Computed values

Ga4AlIn3As4Sb4 (space group Cm); r2SCAN meta-GGA; mass density: 5.220 g/cc; mean nearest-neighbour (NN) spacing: 2.596 angstrom; lattice constant a: 14.99 angstrom; lattice constant b: 8.572 angstrom; unit-cell edge length c: 8.735 angstrom; β angle of the conventional unit cell: 125.5 deg
Fe2RuSn3 (space group Imma); DFT (PBEsol); mass density: 8.757 g/cc; mean nearest-neighbour (NN) spacing: 2.598 angstrom; lattice constant a: 8.773 angstrom; lattice constant b: 9.176 angstrom; unit-cell edge length c: 5.361 angstrom; average distance between Fe and its 10 nearest neighbours: 2.665 angstrom
Ti6Cu4In5Pb (space group Amm2); r2SCAN meta-GGA; mass density: 7.888 g/cc; mean nearest-neighbour (NN) spacing: 2.699 angstrom; lattice constant a: 6.186 angstrom; lattice constant b: 12.44 angstrom; unit-cell edge length c: 7.237 angstrom; average distance between In and its 12 nearest neighbours: 2.973 angstrom
ZrNiSi (space group Pnma); r2SCAN meta-GGA; mass density: 6.634 g/cc; mean nearest-neighbour (NN) spacing: 2.470 angstrom; lattice constant a: 6.468 angstrom; lattice constant b: 3.800 angstrom; unit-cell edge length c: 7.251 angstrom; average distance between Ni and its 4 nearest neighbours: 2.401 angstrom; vs experimental value: a = 6.47, b = 3.815, c = 7.263 Å (quoted from experiment, on the paper's own axes)
Te5S (space group P1); r2SCAN+D3(BJ); mass density: 5.630 g/cc; mean nearest-neighbour (NN) spacing: 2.650 angstrom; lattice constant a: 4.444 angstrom; lattice constant b: 7.101 angstrom; unit-cell edge length c: 7.278 angstrom; average distance between S and its 2 nearest neighbours: 2.486 angstrom
Rb2MgSnTe4 (space group I-42m); r2SCAN meta-GGA; mass density: 4.609 g/cc; mean nearest-neighbour (NN) spacing: 3.016 angstrom; lattice constant a: 8.970 angstrom; unit-cell edge length c: 7.382 angstrom; average distance between Rb and its 10 nearest neighbours: 3.791 angstrom
Zr2TeSe (space group Pmc2_1); DFT (PBEsol); mass density: 7.352 g/cc; mean nearest-neighbour (NN) spacing: 2.759 angstrom; lattice constant a: 3.629 angstrom; lattice constant b: 6.762 angstrom; unit-cell edge length c: 7.161 angstrom; average distance between Te and its 6 nearest neighbours: 2.864 angstrom
Mn5B2Ge (space group I4/mcm); r2SCAN meta-GGA; mass density: 7.136 g/cc; mean nearest-neighbour (NN) spacing: 2.151 angstrom; lattice constant a: 5.648 angstrom; unit-cell edge length c: 10.77 angstrom; average distance between Ge and its 10 nearest neighbours: 2.501 angstrom
Nb3Ir5 (space group Amm2); r2SCAN meta-GGA; mass density: 16.75 g/cc; mean nearest-neighbour (NN) spacing: 2.727 angstrom; lattice constant a: 4.524 angstrom; lattice constant b: 5.603 angstrom; unit-cell edge length c: 9.697 angstrom; average distance between Nb and its 12 nearest neighbours: 2.798 angstrom
TaNb2Se6H3 (space group Cm); HSE06+D3; mass density: 7.004 g/cc; mean nearest-neighbour (NN) spacing: 2.286 angstrom; lattice constant a: 5.874 angstrom; lattice constant b: 10.17 angstrom; unit-cell edge length c: 6.975 angstrom; β angle of the conventional unit cell: 106.3 deg
RbK2Tl3I6 (space group C2/m); r2SCAN meta-GGA; mass density: 4.689 g/cc; mean nearest-neighbour (NN) spacing: 3.525 angstrom; lattice constant a: 8.733 angstrom; lattice constant b: 15.12 angstrom; unit-cell edge length c: 8.751 angstrom; β angle of the conventional unit cell: 109.4 deg
Ti2V2SiC2 (space group C2/m); r2SCAN meta-GGA; mass density: 4.467 g/cc; mean nearest-neighbour (NN) spacing: 2.095 angstrom; lattice constant a: 12.22 angstrom; lattice constant b: 2.977 angstrom; unit-cell edge length c: 5.278 angstrom; β angle of the conventional unit cell: 104.8 deg
La2YGa3N6 (space group C2); HSE06 hybrid DFT; mass density: 6.248 g/cc; mean nearest-neighbour (NN) spacing: 2.032 angstrom; lattice constant a: 9.667 angstrom; lattice constant b: 5.611 angstrom; unit-cell edge length c: 6.467 angstrom; β angle of the conventional unit cell: 90.56 deg
PdGeSe (space group Pca21); r2SCAN meta-GGA; mass density: 7.621 g/cc; mean nearest-neighbour (NN) spacing: 2.466 angstrom; lattice constant a: 6.067 angstrom; lattice constant b: 6.141 angstrom; unit-cell edge length c: 6.036 angstrom; average distance between Se and its 4 nearest neighbours: 2.557 angstrom
Ca2CdSbBr3 (space group P4/mmm); r2SCAN meta-GGA; mass density: 4.140 g/cc; mean nearest-neighbour (NN) spacing: 2.893 angstrom; lattice constant a: 6.237 angstrom; unit-cell edge length c: 5.712 angstrom; average distance between Ca and its 6 nearest neighbours: 3.031 angstrom; average distance between Cd and its 6 nearest neighbours: 3.031 angstrom
Ba4Ir2AlGa (space group Pm); r2SCAN meta-GGA; mass density: 5.705 g/cc; mean nearest-neighbour (NN) spacing: 2.937 angstrom; average distance between Al and its 3 nearest neighbours: 2.524 angstrom; average distance between Ga and its 3 nearest neighbours: 2.550 angstrom
La4In2O (space group I4/mmm); r2SCAN meta-GGA; mass density: 6.275 g/cc; mean nearest-neighbour (NN) spacing: 2.866 angstrom; lattice constant a: 4.928 angstrom; unit-cell edge length c: 17.46 angstrom; average distance between In and its 9 nearest neighbours: 3.468 angstrom
Na2MnH6 (space group Fm-3m); DFT (PBEsol); mass density: 1.852 g/cc; mean nearest-neighbour (NN) spacing: 1.844 angstrom; lattice constant a: 7.266 angstrom; average distance between Na and its 12 nearest neighbours: 2.575 angstrom
Ti2Ge (space group P-62m); r2SCAN meta-GGA; mass density: 5.726 g/cc; mean nearest-neighbour (NN) spacing: 2.613 angstrom; lattice constant a: 6.935 angstrom; unit-cell edge length c: 3.517 angstrom; average distance between Ti and its 11 nearest neighbours: 2.864 angstrom
YSc5C2 (space group C2/m); r2SCAN meta-GGA; mass density: 3.426 g/cc; mean nearest-neighbour (NN) spacing: 2.307 angstrom; lattice constant a: 5.842 angstrom; lattice constant b: 10.26 angstrom; unit-cell edge length c: 5.838 angstrom; β angle of the conventional unit cell: 110.6 deg
Pt8SeS7 (space group P1); HSE06 hybrid DFT; mass density: 11.16 g/cc; mean nearest-neighbour (NN) spacing: 2.322 angstrom; lattice constant a: 6.446 angstrom; lattice constant b: 6.483 angstrom; unit-cell edge length c: 6.636 angstrom; average distance between S and its 4 nearest neighbours: 2.336 angstrom
Ti2CoGe (space group Pmc21); r2SCAN meta-GGA; mass density: 6.402 g/cc; mean nearest-neighbour (NN) spacing: 2.437 angstrom; lattice constant a: 3.750 angstrom; lattice constant b: 5.068 angstrom; unit-cell edge length c: 6.204 angstrom; average distance between Ti and its 7 nearest neighbours: 2.618 angstrom
Zr4Pd2BiSb5 (space group I-42m); r2SCAN meta-GGA; mass density: 8.442 g/cc; mean nearest-neighbour (NN) spacing: 2.923 angstrom; lattice constant a: 5.633 angstrom; unit-cell edge length c: 17.30 angstrom; average distance between Sb and its 5 nearest neighbours: 2.977 angstrom; average distance between Bi and its 5 nearest neighbours: 2.863 angstrom
V2CuAu3 (space group Pm); DFT (PBEsol); mass density: 13.81 g/cc; mean nearest-neighbour (NN) spacing: 2.704 angstrom; lattice constant a: 4.756 angstrom; lattice constant b: 4.597 angstrom; unit-cell edge length c: 4.776 angstrom; β angle of the conventional unit cell: 119.4 deg